Simulation summary

Q: What does r2SCAN+rVV10 give for C9H9Br2CuN2 in C2/m, monoclinic?
A: The formation enthalpy is -0.08 eV atom⁻¹.

Task: estimate the r2SCAN result for ThPd6Hg in P4/mmm, tetragonal.
Answer: formation enthalpy -0.61 eV atom⁻¹

Q: What does r2SCAN+rVV10 give for Tl5Ag3(P2S6)2 in C2/c, monoclinic?
A: The formation enthalpy is -0.42 eV atom⁻¹.

Q: What does r2SCAN give for ScAg3Al2 in P6_3/mmc, hexagonal?
A: The formation enthalpy is -0.20 eV atom⁻¹.

Q: What does r2SCAN give for KEuCu2F8 in I422, tetragonal?
A: The formation enthalpy is -2.77 eV atom⁻¹.

Task: estimate the r2SCAN result for IrPS in Pca2_1, orthorhombic.
Answer: formation enthalpy -0.89 eV atom⁻¹

Task: estimate the r2SCAN result for YbRe2 in P63/mmc.
Answer: formation enthalpy -0.12 eV atom⁻¹

Q: What does r2SCAN give for Li2PdP4O12 in P-1, triclinic?
A: The formation enthalpy is -2.18 eV atom⁻¹.

Task: estimate the r2SCAN result for HfVAl2 in P4/mmm, tetragonal.
Answer: formation enthalpy -0.33 eV atom⁻¹

Task: estimate the r2SCAN result for YNiRuB2 in I-4m2, tetragonal.
Answer: formation enthalpy -0.58 eV atom⁻¹

Task: estimate the r2SCAN+rVV10 result for C3H10N2TeZn in Pbcm, orthorhombic.
Answer: formation enthalpy -0.26 eV atom⁻¹

Q: What does r2SCAN+rVV10 give for Rb2Pt3S4 in Fmmm, orthorhombic?
A: The formation enthalpy is -0.83 eV atom⁻¹.

Q: What does r2SCAN+U give for CuMnTeO6 in Pc, monoclinic?
A: The formation enthalpy is -1.28 eV atom⁻¹.

Task: estimate the r2SCAN result for SrMg3GeN4 in I4_1/a, tetragonal.
Answer: formation enthalpy -0.90 eV atom⁻¹

Task: estimate the r2SCAN+U+rVV10 result for Cs2TlVBr6 in Fm-3m, cubic.
Answer: formation enthalpy -1.46 eV atom⁻¹

Q: What does r2SCAN give for Pd3As2 in Ibam, orthorhombic?
A: The formation enthalpy is -0.35 eV atom⁻¹.

Task: estimate the r2SCAN result for HfCoSi3 in Cmmm, orthorhombic.
Answer: formation enthalpy -0.55 eV atom⁻¹

Task: estimate the r2SCAN result for Cu5ZnGa2 in I4/mmm, tetragonal.
Answer: formation enthalpy -0.09 eV atom⁻¹

Q: What does r2SCAN give for Sr3Au3Si in C2/m, monoclinic?
A: The formation enthalpy is -0.74 eV atom⁻¹.

Q: What does r2SCAN give for LaZn5 in Cmmm, orthorhombic?
A: The formation enthalpy is -0.10 eV atom⁻¹.
Measurements on LaZn5 (P6/mmm) find a formation enthalpy of -188 kJ/mol, or -0.325 eV per atom (give or take 0.039, at 298 K, by solution calorimetry in tin).

Task: estimate the r2SCAN+rVV10 result for Tl3CuAu2Cl9 in P-3m1, trigonal.
Answer: formation enthalpy -0.83 eV atom⁻¹

Task: estimate the r2SCAN result for Fe2Co in Cmmm.
Answer: formation enthalpy -0.16 eV atom⁻¹

Task: estimate the r2SCAN result for Hf3Zr3MnSb2 in P-62m, hexagonal.
Answer: formation enthalpy -0.53 eV atom⁻¹

Q: What does r2SCAN+U give for Cs5PuO6 in C2/m, monoclinic?
A: The formation enthalpy is -2.04 eV atom⁻¹.